Calculated properties

PdPtGe2 [P4mm], starting from the P4mm structure | AM05 | theoretical energy band gap: 0.00 eV
zinc metastannate (ZnSnO3) [R32], (0001) biaxial strain, ε_∥ = -3.6%, ε_⊥ = 0 | HSE06@PBE | theoretical energy band gap: 3.18 eV; vs measured: unstrained ZnSnO3 (R-3): band gap 3.7 eV (powder, optical absorption)
ferroelectric lithium niobate [R3c], initial symmetry: Cc (No. 9) | PBE | theoretical energy band gap: 3.50 eV; vs measured: optical gap 3.78 eV (single crystal, indirect, non-reduced crystal, optical absorption)
In3Na5O4 [P2] | PBEsol+D3(BJ) | theoretical energy band gap: 0.00 eV